r²SCAN run on 33R-SiC in R3m, +1.2% biaxial strain in the (10-10) plane finished: volume = 11 Å³ per atom [measured: unstrained SiC (P3m1): volume = 10.33 Å³/atom (diffraction)]
PET-OMat-S (machine-learned potential) run on rock-salt neptunium monoselenide finished: volume = 25 Å³ per atom
DFT-LDA run on SrAlGeH in P3m1 finished: volume = 18 Å³ per atom
GGA-PBEsol run on TlRuCrO6 (thallium ruthenium chromium oxide) in P312, trigonal (remark: doubtful) finished: volume = 12 Å³ per atom
GGA-PBEsol run on Mn-Pd-Ag compound MnPd3Ag4 in Immm, orthorhombic, spins ferromagnetic finished: volume = 15 Å³ per atom
WC run on Li4HF3 in Pm-3m, cubic, +0.75% uniaxial strain along [111] finished: volume = 8 Å³ per atom
MACE-MPA-0 (machine-learned potential) run on BeAg2GeSe4 in Fmm2, orthorhombic finished: volume = 24 Å³ per atom
BEEF-vdW run on Ta3V2CN4 in P3m1 finished: volume = 10 Å³ per atom